Simulation summary

At the PET-MAD-S 1.6 (machine-learned potential) level, cubic stannous telluride shows a volume per atom of 33 Å³/atom. As measured, SnTe (Fm-3m) has a volume of 31.11 Å³/atom (diffraction).